compound; space group; case; functional; average volume per atom [Å3/atom]; experiment
Si₅C₃; Cm; -0.8% biaxial strain in the (001) plane; DFT-r2SCAN; 13; -
Janus PtSSe; P3m1; +1.6% biaxial strain in the (0001) plane; PBE+D3(BJ); 19; -
vacancy-ordered double perovskite dipotassium hexabromoosmate; -; -; DFT-r2SCAN; 31; volume 30.35 Å³/atom (diffraction)
YGa2AlN4; Pm; -; DFT-PBEsol; 13; -
AuPSSe; R3m; at 3 GPa; DFT-PBEsol; 20; -
ThO₂ (thorium(IV) oxide); Fm-3m; +2% biaxial strain in the (001) plane; SevenNet-l3i5 (machine-learned potential); 15; unstrained ThO2 (Fm-3m): volume 14.63 Å³/atom (diffraction)
KScSn₂O₆; Amm2; -; DFT (LDA); 13; -
P₂Te₃; Pnma; -3% biaxial strain in the (100) plane; PBE+D3(BJ); 25; -
Al3Ga3As4Sb2; Cm; -; PET-OMAD-S+D3(BJ) (machine-learned potential); 24; -
AlB7N8; Cmm2; -1.5% uniaxial strain along [100]; GFN1-xTB (tight binding); 10; -
CoNiZnSn; P4mm; -2.4% biaxial strain in the (001) plane; PET-OMat-S (machine-learned potential); 14; -
WReO₆; P4/mmm; -; DFT-PBE; 14; -